Computed values

Formula  Symmetry  lab value  Method  Remark  Result
scheelite-type potassium tetraoxoruthenate(VII)  -  ordered moment = 0.57 μB (for Ru, 3.5 K, neutron powder diffraction)  HSE  -  max abs(m) in Ru atomic spheres 0.38 μB
Mg6Zn5In  P2/m, No. 10  -  r²SCAN  -  ε_2^inter(0.5 eV) 99; ε_2^inter(0.75 eV) 79; ε_2^inter(1 eV) 49; ε_2^inter(1.25 eV) 27; ε_2^inter(1.5 eV) 13; ε_2^inter(2 eV) 10
Y2Ru2Al  Cmce, No. 64  -  r²SCAN  -  average QTAIM charge of Y 1.57 e; average QTAIM charge of Ru -2.25 e; average QTAIM charge of Al 1.36 e
TiRhPtGa  I-4m2, No. 119  -  r²SCAN  -  wavelength of the reflectance dip 720 nm; reflectance at the dip 48 %
monostrontium ruthenate (SrRuO3)  Cmcm, No. 63  -  r²SCAN  -  elastic tensor component C11 364 GPa; elastic tensor component C12 93.0 GPa; elastic tensor component C13 72.0 GPa; elastic tensor component C22 219 GPa; elastic tensor component C23 129 GPa; elastic tensor component C33 371 GPa
Ba6As2PS  P21/c  -  r²SCAN+rVV10  -  average QTAIM charge of Ba 1.22 e; average QTAIM charge of As -1.94 e; average QTAIM charge of P -1.91 e; average QTAIM charge of S -1.52 e
Co7Ge3  C2/m, No. 12  -  r²SCAN  metallic, and in good metals electrons carry most of the heat  Pugh ratio (K/G) 2.61; longitudinal acoustic velocity 5.63 km/s; transverse speed of sound 2.83 km/s; average elastic wave velocity v_m 3.18 km/s; Debye temperature (Θ_D) 419 K; minimum lattice thermal conductivity 1.2 W/m·K
PbCo2(AsO4)2  R-3, No. 148  -  r²SCAN+U  -  shortest As–O distance 1.66 angstrom; shortest Co–O distance 2.07 angstrom; shortest Pb–O distance 2.90 angstrom
Sr2Pd4Ga3Bi  P-4m2, No. 115  -  r²SCAN  -  average QTAIM charge of Sr 1.43 e; average QTAIM charge of Pd -0.84 e; average QTAIM charge of Ga 0.18 e; average QTAIM charge of Bi -0.04 e
Pd6Zn2Si  P-62m, No. 189  -  r²SCAN  -  interband ε_2 averaged over 800–2500 nm 33
Sc4HfCu5  P4/mmm, No. 123  -  r²SCAN  -  compression modulus 102 GPa
Fe2IrBr8  Cm  -  r²SCAN+U+rVV10 shifted to the HSE06 gap  -  refractive index n (λ → ∞) 2.21; high-frequency relative permittivity 4.89; real refractive index (589 nm) 2.47; long-wavelength refractive-index anisotropy 0.253; birefringence Δn at 589 nm 0.596; E_onset (direct absorption, α = 1/μm) 1.81 eV